First-principles data

crystal  space group  case  expt.  theory  theoretical band gap [eV]
TaNbV2O10  Pm  -  -  PBEsol+U  0.78
purple plague (AuAl2)  Fm-3m  at 4 GPa  AuAl2 (Fm-3m) at ambient pressure: band gap = 0 eV (a metal, no gap)  rev-vdW-DF2  0.00
Ge4S2SeTe  Cm  +3% uniaxial strain along [001]  -  HSE06@PBE  0.44
defect stannite ZnIn2Se4  I-42m  -  ZnIn2Se4 (I-42m): band gap = 1.82 eV (film, 293 K, optical absorption)  HSE06@PBE  1.68
VWC2  Pmm2  -  -  LAK  0.00
ThCr2Si2-type SrPd2Sb2  I4/mmm  +1.5% biaxial strain in the (001) plane, other dimensions held  unstrained SrPd2Sb2 (I4/mmm): band gap = 0 eV (a metal, no gap)  DFT-PBEsol  0.00
PtNiAl3  P3m1  at 8 GPa  -  DFT-PBEsol  0.00
TiZrO4  Pmmn  -  TiZrO4 (alloy, Pbcn): band gap = 3.65 eV (diffuse reflectance at room temperature)  DFT-r2SCAN  2.70